Within PBE0@PBE, SnWO5 in Pm, No. 6 (+2.25% isotropic strain within the (010) plane) is found to have a calculated Eg (direct) of 4.120 eV. Within LAK, PaOBr3 in C2/m, No. 12 (sheared by +3.6% between the [100] and [010] axes) is found to have a calculated Eg (direct) of 2.137 eV. ordered MoTe1.75S0.25 in Cm, No. 8 (+3% isotropic strain within the (001) plane) was studied in HSE06@PBE, where its calculated Eg (direct) equals 1.219 eV. When GeO2 (P42/mnm) is measured, the band gap is 4.68 eV (rutile). Within GW (G0W0 from PBE), rutile GeO2 in P42/mnm is found to have a calculated Eg (direct) of 3.502 eV. Within GW (G0W0 from PBE), HfZrO4 in P-4m2 is found to have a calculated Eg (direct) of 5.922 eV. Li3SbO4 in I4/mmm (+2.4% biaxial strain in the (001) plane, other dimensions held) was studied in HSEsol, where its calculated Eg (direct) equals 3.670 eV. LiCu4BiO4 in C2, No. 5 was studied in DFT-PBEsol, where its calculated Eg (direct) equals 1.013 eV. In experiments on unstrained MoTe2 (P63/mmc), the smallest direct gap is 1.06 eV (spectroscopic ellipsometry). Within r2SCAN+rVV10, 2H-MoTe2 in P63/mmc, No. 194 (+1.5% strain along [11-20], no Poisson relaxation) is found to have a calculated Eg (direct) of 1.024 eV. Within HSE06@PBE, Ga3PAs2 in P63mc, No. 186 (under biaxial strain of +1.6% in the (10-10) plane, other dimensions fixed) is found to have a calculated Eg (direct) of 1.293 eV. Within DFT-HSE06, Rb2ScAgBr6 in Fm-3m, No. 225 (+1.5% isotropic strain within the (111) plane) is found to have a calculated Eg (direct) of 4.313 eV. Within HSE03, cubic PbTiO3 in Pm-3m (started as Pmmm) is found to have a calculated Eg (direct) of 2.482 eV. In experiments on Ga2O3 (R-3c), the smallest direct gap is 5.32 eV (corundum). Within DFT-PBE, alpha-Ga2O3 is found to have a calculated Eg (direct) of 2.633 eV. Na2FBr in R-3m, No. 166 was studied in HSE06@PBE, where its calculated Eg (direct) equals 4.226 eV. As measured, SrZn2Sb2 (P-3m1) at ambient pressure has a band gap of 0.27 eV (polycrystal, thermal gap from the Seebeck maximum). Within DFT-r2SCAN, SrZn2Sb2 in P-3m1, No. 164 (at 4 gigapascals) (remark: doubtful: the gap is so narrow that the bands may be crossed or inverted) is found to have a calculated Eg (direct) of 0.108 eV. In5GaAs6 in P-4m2, No. 115 was studied in PBE0, where its calculated Eg (direct) equals 1.141 eV. Experimentally, unstrained SnO2 (rutile, P42/mnm) has a band gap of 3.7 eV. rutile SnO2 in P42/mnm, No. 136 (+1.6% isotropic strain within the (001) plane) was studied in DFT-PBE, where its calculated Eg (direct) equals 0.570 eV. Pb3CdSe2Te2 in R3m, No. 160 (sheared by +2.25% between the [11-20] and [1-100] axes) was studied in DFT-PBEsol, where its calculated Eg (direct) equals 0.554 eV. Within PBE0, Mg2Hg2SeTe3 in Pmm2 (on the lattice of Cd2Hg2SeTe3) is found to have a calculated Eg (direct) of 1.732 eV. Within DFT-PBE, PbSnCSe in R3m, No. 160 (at 2 gigapascals) is found to have a calculated Eg (direct) of 0.796 eV. γ-Ge2SiN4 was studied in DFT-PBE, where its calculated Eg (direct) equals 1.745 eV. KLaZr2O6 in Amm2, No. 38 was studied in HSE06@PBE, where its calculated Eg (direct) equals 5.605 eV. Within PBE0@PBE, a sheet of Sn2PtSSe5 (in-plane εxx = εyy = +1.5%) is found to have a calculated Eg (direct) of 2.626 eV. Within DFT-PBEsol, MgZnSe2 in R-3m (-2% uniaxial strain along [0001]) is found to have a calculated Eg (direct) of 0.499 eV. As measured, SbNbO4 (Pna21) has a band gap of 3.12 eV (powder). Within DFT (LDA), SbNbO4 in Pnna, No. 52 is found to have a calculated Eg (direct) of 2.646 eV. In the lab, unstrained Si3N4 (P31c) shows an optical gap of 5.6 eV (powder, diffuse reflectance edge). alpha-Si3N4 (-0.5% isotropic strain within the (0001) plane) was studied in HSE06@PBE, where its calculated Eg (direct) equals 6.293 eV. MgZn4S3Se2 in R3m, No. 160 (+2.4% [1-100] uniaxial strain) was studied in AM05, where its calculated Eg (direct) equals 1.565 eV. stannite-type Ag2ZnSnS4 (sheared by +1.8% between the [110] and [001] axes) was studied in DFT-PBE, where its calculated Eg (direct) equals 0.183 eV. LiAlCo4Se8 in F-43m, No. 216 was studied in DFT-HSE06, where its calculated Eg (direct) equals 1.727 eV. As measured, unstrained AlN (wurtzite, P63mc) has a band gap of 6.2 eV (298 K). wurtzite AlN (under biaxial strain of +1% in the (0001) plane, other dimensions fixed) was studied in HSE06@PBE, where its calculated Eg (direct) equals 5.292 eV. PbAlS2F in P4/mmm, No. 123 (sheared by +4.5% between the [001] and [100] axes) was studied in HSE06@PBE, where its calculated Eg (direct) equals 1.248 eV. As measured, LaOBiS2 (P4/nmm) has an optical gap of 1.0 eV (from a Tauc plot that assumes a direct transition, at an unstated temperature, by diffuse reflectance, on a powder). Within HSE06@PBE, tetragonal LaOBiS2 (-0.75% [110] uniaxial strain) is found to have a calculated Eg (direct) of 1.255 eV. In experiments on SiC (F-43m), the smallest direct gap is 6.0 eV (3C, 298 K). Within rVV10, zinc-blende SiC is found to have a calculated Eg (direct) of 4.691 eV.